Simulation summary

rigid-ion Morse (force field) run on ordered Mg0.625Zn0.375O in Pm finished: V/N = 11.9 Å^3/atom
SevenNet-l3i5 (machine-learned potential) run on SnGeSb3O10 in C2 finished: V/N = 13.1 Å^3/atom
BLYP run on PtCs2Te2 in C2/m finished: V/N = 42.6 Å^3/atom
DFT (r2SCAN) run on In3Ca2 in Fdd2 finished: V/N = 28.3 Å^3/atom
MS2 run on RbCsTe3 in Cmc2_1 finished: V/N = 43.5 Å^3/atom
SevenNet-l3i5 (machine-learned potential) run on Co2Y2Mg3 in P2/m finished: V/N = 21.9 Å^3/atom
r²SCAN+rVV10 run on Mo3Nb2 in R-3m finished: V/N = 16.4 Å^3/atom
r²SCAN+D3(BJ) run on TiNbSe in P4/nmm finished: V/N = 18.3 Å^3/atom
DFT (r2SCAN) run on Ba4SiGe in R-3m finished: V/N = 42.8 Å^3/atom
PET-OMAD-S (machine-learned potential) run on W6Ta in I4/mmm finished: V/N = 15.9 Å^3/atom
DFT (r2SCAN) run on Ag2HgSiOTeSe2 in Cm finished: V/N = 24.3 Å^3/atom
DFT-PBEsol run on PdLa in P2_1/m finished: V/N = 24.5 Å^3/atom
EAM (force field) run on AgAl in Pmmn finished: V/N = 16.9 Å^3/atom; vs expt.: AgAl (R-3m): volume 17.18 Å³/atom (diffraction)
hybrid DFT (HSE06) run on Bi3TaLi12O16 in R3m finished: V/N = 9.9 Å^3/atom
hybrid DFT (HSE06) run on CsCuO in I4/mmm finished: V/N = 25.0 Å^3/atom; vs expt.: CsCuO (Ama2): volume 25.60 Å³/atom (diffraction)
PBEsol+D3 run on AgNaTeI6 in R3 finished: V/N = 34.2 Å^3/atom
DFT-PBEsol run on YIrGe in Pnma finished: V/N = 18.3 Å^3/atom
DFT-PBEsol run on KAuGa2Te4 in I-4 finished: V/N = 31.7 Å^3/atom
DFT (r2SCAN) run on ZnKRbGe in Amm2 finished: V/N = 32.7 Å^3/atom
hybrid DFT (HSE06) run on CuKS in Cmcm finished: V/N = 21.9 Å^3/atom
DFT (r2SCAN) run on BiScO4 in P2/c finished: V/N = 12.6 Å^3/atom
r²SCAN+rVV10 run on MgNi2Si2 in I4/mmm finished: V/N = 13.7 Å^3/atom
DFT-PBEsol run on Ga2V2Nb in C2/m finished: V/N = 14.6 Å^3/atom
SevenNet-l3i5 (machine-learned potential) run on ordered Cd0.75Zn0.25S0.75Te0.25 in P1 finished: V/N = 27.0 Å^3/atom
DFT-PBEsol run on TaRuSi in P21/m finished: V/N = 14.4 Å^3/atom
DFT-PBEsol run on Zr3Mg in Pmmn finished: V/N = 21.7 Å^3/atom
DFT (r2SCAN) run on MoTaB in Cmcm finished: V/N = 12.8 Å^3/atom
DFT (LDA) run on Ge2Te3 in R-3m finished: V/N = 25.8 Å^3/atom
DFT-PBEsol run on Ga2Ca3P4 in C2/c finished: V/N = 21.7 Å^3/atom
DFT-PBEsol run on chalcopyrite AlAgS2 finished: V/N = 20.7 Å^3/atom; vs expt.: volume 20.80 Å³/atom (diffraction)
PET-MAD-S 1.6 (machine-learned potential) run on AgTeCl3F3 in Fmm2 finished: V/N = 25.5 Å^3/atom
DFT (r2SCAN) run on Pd2CaSb in Pnma finished: V/N = 21.1 Å^3/atom